DFT results

Task: estimate the Boltzmann equation in r2SCAN result for Ga2SiO5 [P-1] (temperature: 600).
Answer: average κL (r2SCAN, 600 K) 4.2 W/mK, worst-direction phonon thermal conductivity kph at 600 K (Boltzmann transport, r2SCAN) 3.65 W/mK, lattice thermal conductivity anisotropy ratio κ_max/κ_min at 600 K (BTE, r2SCAN) 1.33, r2SCAN Boltzmann-equation mean phonon linewidth relative to frequency at 600 K 3.71 % and coherence fraction κC/(κP + κC) at 600 K from r2SCAN BTE calculations 22.10 %

Q: What does r²SCAN give for CaMgZn2O4 [Cmc21]?
A: The shear modulus is 30 GPa and the Young's modulus is 84 GPa.

Task: estimate the HSE result for BaHfTe3 [Pnma].
Answer: calculated lowest direct bandgap 0.87 eV

Q: What does r2SCAN+rVV10 give for PbLaInTe₃ [Imm2]?
A: The crystallographic density Dx is 6.63 g cm⁻³, the energy relative to competing phases is 83 meV per atom and the E_coh per atom is 3.88 eV atom⁻¹.

Task: estimate the r²SCAN result for SiO2 [Pna21].
Answer: cell volume per atom 14.7 Å3/atom
Experimentally, SiO2 (P3221) has a volume of 12.58 Å³/atom (298 K, diffraction).

Q: What does r2SCAN+rVV10 give for GaHf₃N₂ [P6₃/mmc]?
A: The calculated energy gap is 0.00 eV.

Task: estimate the BSE on r2SCAN result for (NF₃)(CF₄) [R3m].
Answer: N K-edge linear dichroism 18.93 Mb and BSE core-exciton binding energy of the first N K-edge peak 10 eV

Task: estimate the AMSET without the carriers' screening of phonons (r2SCAN's bands fitted to HSE06's, with spin-orbit coupling) result for BaSn₅S₆ [P2₁] (temperature: 600, bands: hse06, carriers: holes, doping: 19).
Answer: hole mobility at 600 K (AMSET) 3 cm2/V·s, AMSET hole mobility along the second-best axis at 600 K 3 cm2/V·s, Fröhlich scattering fraction for holes in the impurity-free crystal at 600 K 94 %, Fröhlich scattering rate for holes in the pristine material at 600 K 295.1 per ps, AMSET-calculated mobility at 600 K for a hole concentration of 10¹⁹ cm⁻³ 3 cm2/V·s and electrical conductivity σ computed with AMSET for 10¹⁹ cm⁻³ hole doping at 600 K 5 S/cm

Q: What does r2SCAN+DMFT at 600 K with a fixed double counting, paramagnetic, with an assumed rate for phonons give for Cr₂AlGe₃ [C2] (double counting: fixed, bands: r2scan, kelvin: 600)?
A: The DMFT-calculated specific electrical resistance at 600 K is 290 μΩ cm.

Task: estimate the GGA-PBEsol result for Ti₂Ta₂WN₆ [C2/m].
Answer: ΔEf -1.34 eV atom⁻¹

Task: estimate the r2SCANh, of the electrons alone, at long wavelengths result for calcium metatantalate [Pmn2₁].
Answer: linear birefringence 0.047 and refr. index 2.138

Task: estimate the r²SCAN result for Hf₂Ti₂Al₃ [P6/mmm].
Answer: crystallographic density Dx 7.21 g cm⁻³, energy relative to competing phases -33 meV per atom, E_coh per atom 5.15 eV atom⁻¹ and N(EF) 0.43 per eV per atom

Q: What does r2SCAN+U give for guyanaite (chromium oxyhydroxide) [Pmn2₁]?
A: The maximum atomic magnetic moment μ_max is 2.41 μB, the μ0M is 0.00 T and the energy gain of the FM state over the most stable alternative spin configuration is -3 meV per magnetic atom.

Q: What does r²SCAN give for Li6Mg2SnS6 [R-3]?
A: The cell volume per atom is 17.3 Å3/atom.

Task: estimate the GGA-PBEsol result for the (10-13) surface of YGaAl [P63/mmc].
Answer: work function 3.80 eV

Task: estimate the r²SCAN result for Ti3N5 [P4/nmm].
Answer: crystallographic density Dx 4.21 g cm⁻³, energy relative to competing phases 130 meV per atom, E_coh per atom 6.11 eV atom⁻¹ and N(EF) 0.49 per eV per atom

Task: estimate the r2SCAN+D3 result for silver nitrate [P2₁2₁2₁].
Answer: phonon frequency with the largest IR intensity 1296 cm-1, band strength A of the most intense infrared absorption 1381 km/mol per formula unit, volume-normalised total infrared band strength 44.71 km/mol per Å³, strongest IR peak intensity normalized to the sum of all IR intensities 50 % and maximum zone-center phonon frequency without the nonanalytic correction 1406 cm-1

Task: estimate the r²SCAN result for the (3 3 1) face of Ni₂HgCd [Fdd2].
Answer: γ_surf 1.06 J/m2

Q: What does r2SCAN+DMFT at 600 K with no U on the anions and a fixed double counting, paramagnetic, from the conductivity under 0.5 eV give for CsCo2As2 [Amm2]?
A: The effective plasma frequency ωp from the DMFT optical spectral weight below 0.5 eV is 2.85 eV.

Task: estimate the r²SCAN result for InGaAsP [I2₁2₁2₁].
Answer: crystallographic density Dx 5.00 g cm⁻³, energy relative to competing phases 38 meV per atom and E_coh per atom 3.29 eV atom⁻¹

Task: estimate the r²SCAN result for MnFeB₆ [P6̄m2] (remark: the magnetic order is undecided).
Answer: maximum atomic magnetic moment μ_max 1.61 μB, μ0M 0.29 T and absolute DOS spin polarization at EF 51 %

Task: estimate the HSE result for beryllium diphosphide [I4̄2d].
Answer: calculated lowest direct bandgap 1.82 eV and crystallographic density Dx 2.29 g cm⁻³
When BeP2 (phase not stated) is measured, the density is 2.49 g/cm³.

Task: estimate the HSE result for BePO2N [P21].
Answer: calculated energy gap 7.78 eV

Q: What does r²SCAN give for In8Al [I4/mmm]?
A: The calculated energy gap is 0.00 eV.